HISS+SOC predicts that Rh4AgLi (No. 47) (+1.2% shear, axes [010] and [001]) has a density of states within about 0.2 eV of the Fermi level of 0.532 states/eV per atom, an energy relative to the unstrained cell of 0.600 meV/atom and a shear stress of 1.148 GPa.

HSE gives hexagonal Sc3In a calculated band gap of 0.00 eV.

GGA-PBEsol gives HfTiBS (No. 160) an elastic constant C13 of 89.07 GPa, an elastic constant C33 of 320.8 GPa, an elastic constant C44 of 136.2 GPa, a Drude plasma energy (mean over directions) of 3.671 eV, a Drude plasma energy (in the basal plane) of 4.205 eV and a Drude plasma energy (along c) of 2.254 eV.

r²SCAN gives ScTi3 (Cmcm) a resistivity at 300 K of 49.5 μΩ cm.

GGA-PBEsol gives GaAlN2 (I-42d) (-2.25% biaxial strain in the (001) plane) an energy relative to the unstrained cell of 10.14 meV/atom and a mean in-plane stress, positive in tension of -6.523 GPa.

HSE predicts that PbAg2SiSTe3 (No. 8) has a formation energy of -0.28 eV per atom.

r²SCAN-L predicts that Zn3PdAg (C2/c) has a calculated band gap of 0.00 eV.

GGA-PBEsol gives ScInCaSe3 (No. 63) a volume of 26.1 Å³ per atom.

When KNbO3 (P4mm) is measured, the volume is 12.98 Å³/atom (diffraction). GGA-PBEsol predicts that rhombohedral KNbO3 (R3m) has a volume of 12.8 Å³ per atom.

PET-MAD-S 1.6 (machine-learned potential) gives MgSn5 (No. 189) a volume of 26.0 Å³ per atom.

GGA-PBEsol predicts that RbK3Br4F4 (No. 38) has a mean electronic relative permittivity of 2.852 and a long-wavelength refractive index (mean over directions) of 1.689.

r²SCAN gives chalcopyrite ZnGeAs2 (ε_biax = +3.6% in the (110) plane, all other strains zero) an energy relative to the unstrained cell of 28.70 meV/atom and a mean in-plane stress, positive in tension of 5.219 GPa.

vdW-DF3-opt1 gives HfRhPtMg (I-4m2) a formation energy of -0.93 eV per atom.

Experiment gives ZrSiO4 (zircon, I41/amd) at ambient pressure an electronic permittivity of 3.84 (at optical frequencies, approximate), a refractive index of 1.923 (at 589 nm, approximate) and a size of the birefringence of 0.062 (at 589 nm, mean value, natural mineral). r²SCAN predicts that reidite (ZrSiO4) (No. 88) (at 5 GPa) has a lowest optical phonon at the zone centre (negative if imaginary) of 206.2 cm⁻¹, a mean electronic relative permittivity of 4.213, a long-wavelength refractive index (mean over directions) of 2.053 and a birefringence (extraordinary less ordinary index) of -0.007.

PET-MAD-S 1.6 (machine-learned potential) predicts that SrCdSi (I-4m2) has a lowest optical phonon at the zone centre (negative if imaginary) of 78.81 cm⁻¹.

r²SCAN gives RuCoNiAl3 (No. 99) (biaxial ε_∥ = -2%, (110) plane) a lowest optical phonon at the zone centre (negative if imaginary) of 140.6 cm⁻¹.

PET-OMat-S (machine-learned potential) predicts that W3Ag (No. 71) (remark: without LO-TO splitting) has a highest zone-center phonon frequency of 213 cm⁻¹.

r²SCAN+D3(BJ) gives LaNaOSe (No. 129) a static dielectric constant of 16.6.

MACE-MPA-0 (machine-learned potential) gives Cd2HgCu2S5 (R3m) a volume of 22.7 Å³ per atom.

GGA-PBEsol gives Ta5Hg (P4/mmm) (on the lattice of Zr5Hg) a lowest optical phonon at the zone centre (negative if imaginary) of -30.25 cm⁻¹.

r²SCAN predicts that ordered Al1.5In0.5S3 (No. 8) (biaxial ε_∥ = +1%, (001) plane) has a volume of 26.0 Å³ per atom.

HSE gives LuNbO4 (No. 13) a calculated band gap of 4.98 eV.

PET-OMat-S (machine-learned potential) gives InGa3Al2P6 (No. 156) an elastic constant C44 of 36.75 GPa, a Poisson's ratio (Hill average) of 0.254, a Vickers hardness (empirical estimate) of 6.567 GPa, a longitudinal speed of sound in a polycrystal of 6.062 km/s, a transverse speed of sound in a polycrystal of 3.483 km/s and an elastic Debye temperature of 412.5 K.

In the lab, BaIn2P2 (P21/m) shows a volume of 26.92 Å³/atom (90 K, diffraction). GGA-PBEsol gives BaIn2P2 (P63/mmc) a volume of 27.2 Å³ per atom.

HSE predicts that Ta2HfC3 (Immm) has a calculated band gap of 0.00 eV.

r²SCAN gives La3Ge (No. 221) a density of states within about 0.2 eV of the Fermi level of 1.197 states/eV per atom, a Drude plasma energy (mean over directions) of 4.741 eV and a resistivity times mean free path, ρλ (mean over directions) of 9.954 10⁻¹⁶ Ω m².

N12 gives Sr2SH2 (No. 139) (at the lattice parameters of Ba2SH2) a lowest optical phonon at the zone centre (negative if imaginary) of 24.18 cm⁻¹.

HSE06+D3(BJ) gives HfZrSe2Te2 (No. 12) (biaxial ε_∥ = -1.6%, (100) plane) a calculated band gap of 0.00 eV.

CAM-B3LYP gives GePb2Te3 (No. 164) (at 2 GPa) (remark: without LO-TO splitting) a highest zone-center phonon frequency of 150 cm⁻¹.

r²SCAN predicts that ordered Rb2Se0.5Te0.5 (No. 166) (remark: doubtful) has a hole mass (harmonic mean over directions) of 2.691 m_e.

GGA-PBEsol gives Ba2Ga2Al2Se5S3 (No. 1) a volume of 26.9 Å³ per atom.

r²SCAN+SOC gives AgGaTe2 (R3m) (on the lattice of AgInTe2) a density of states within about 0.2 eV of the Fermi level of 0.205 states/eV per atom and a mean Fermi velocity of 2.715 10⁵ m/s.